Computed values

Formula & Symmetry & System & Theory & Result & measured \\
\hline
Ge3Te2Se & P31m, trigonal & - & r²SCAN+D4 & magnetization M 0.00 μB per atom & - \\
Bi2Lu2O5Se & I-4m2, tetragonal & - & HSE06+D3 & calculated smallest valence-to-conduction band separation at the same k-point 2.13 eV; crystallographic density D_x 9.65 g/cm^3 & - \\
Ti2AlCsO6 & P-1, triclinic & - & r²SCAN+rVV10 & crystallographic density D_x 4.23 g/cm^3; E_compound − E_competing phases -2 meV/atom & - \\
Pb2HfO4 & I4/mmm & - & hybrid DFT (HSE06) & calculated energy band gap 2.79 eV & - \\
Hg4AsSeBr & R3m, rhombohedral & - & r²SCAN+rVV10 & calculated energy band gap 1.41 eV & - \\
Co2PdS3 & P42/mmc & - & r²SCAN+rVV10 & calculated smallest valence-to-conduction band separation at the same k-point 0.63 eV & - \\
SiO2 & Cmc2_1, orthorhombic & - & DD-r²SCANH & smallest vertical gap relative to the band gap E_g, both from DD-r2SCANH 0.01 eV & - \\
PbGeF6 & R-3m & - & hybrid DFT (HSE06) & calculated smallest valence-to-conduction band separation at the same k-point 7.52 eV & - \\
Al3BO6 & P-1 & - & hybrid DFT (HSE06) & calculated smallest valence-to-conduction band separation at the same k-point 7.77 eV & - \\
K2RuO3 & Cmcm & - & DFT (r2SCAN) & magnetization M 0.00 μB per atom & - \\
RbBF4 & I-4, tetragonal & - & DFT (r2SCAN) & formation energy from the elements -3.23 eV/atom & RbBF4 (Pnma): formation enthalpy = -1880 kJ/mol, or -3.247 eV/atom (298.15 K, National Bureau of Standards critical evaluation of thermochemical measurements) \\
MnLi5N2 & P6/mmm, hexagonal & - & DFT (r2SCAN) & formation energy from the elements -0.47 eV/atom & - \\
Fe2Sr2OSe2F2 & I4/mmm, tetragonal & - & DFT (r2SCAN) & K_0 74 GPa & - \\
BaAl2O7B2 & Cm, monoclinic & non-spin-polarized & DFT (r2SCAN) & K_0 63 GPa & - \\
Li2KRbCl4 & I-4, tetragonal & - & r²SCAN+rVV10 & magnetization M 0.00 μB per atom & - \\
MgSn2O5 & Cm & - & r²SCAN+rVV10 & average volume per atom 12.8 Å³/atom & - \\
CuTi2 & I4/mmm, tetragonal & - & DFT (r2SCAN) & average volume per atom 15.2 Å³/atom & - \\
Li3SbTe3 & P31m, trigonal & - & r²SCAN+rVV10 & crystallographic density D_x 3.59 g/cm^3; E_compound − E_competing phases 265 meV/atom; E_coh per atom 2.71 eV/atom & - \\
TaNaO3 & R-3, rhombohedral & non-spin-polarized & DFT (r2SCAN) & K_0 90 GPa & - \\
K3Na2Mn5O10 & Pmmn & - & r²SCAN+U+rVV10 & average volume per atom 12.0 Å³/atom & - \\
Cd2PtSc & Cmcm, orthorhombic & - & DFT (r2SCAN) & average volume per atom 20.0 Å³/atom & - \\
ZnCuZr & P4_122, tetragonal & - & DFT (r2SCAN) & formation energy from the elements -0.25 eV/atom & - \\
W3Al & P4/mmm & - & DFT (PBE) & crystallographic density D_x 15.18 g/cm^3; E_coh per atom 7.02 eV/atom; total density of states (TDOS) at E_F 0.87 per eV per atom & - \\
CoPbTe2O6 & P2_1/c, monoclinic & - & a learned potential, which relaxed it where DFT didn't & volume of the structure optimised with an ML potential alone 14.46 Å³/atom; formation energy from geometry optimization with a machine learning interatomic potential alone -1.167 eV/atom; MLIP E_hull (MLIP-relaxed structure) 65 meV/atom & - \\
K2NiF4-type CoK2F4 & I4/mmm, tetragonal & - & DFT (r2SCAN) & formation energy from the elements -2.72 eV/atom & - \\
MnCuAg2O4 & C2/m, monoclinic & - & hybrid DFT (HSE06) & electronic band gap at the HSE06 level 1.47 eV & - \\
CuKSe & P6_3/mmc, hexagonal & - & optB86b-vdW & average volume per atom 24.0 Å³/atom & volume = 24.06 Å³/atom (diffraction) \\
weberite Sr2Sb2O7 & - & - & hybrid DFT (HSE06) & magnetization M 0.00 μB per atom & - \\
SnCsBrCl2 & P4/mbm, tetragonal & - & r²SCAN+rVV10 & magnetization M 0.00 μB per atom & - \\
MgAgF5 & Imma, orthorhombic & - & DFT (r2SCAN) & mass of F2 liberated in step 1 per unit mass of starting material 2.9 % & - \\
Co2IBr3 & P2221 & - & DFT (r2SCAN) & formation energy from the elements -0.55 eV/atom & - \\
WPb2SrO6 & R3, rhombohedral & - & r²SCAN+rVV10 & formation energy from the elements -2.18 eV/atom & - \\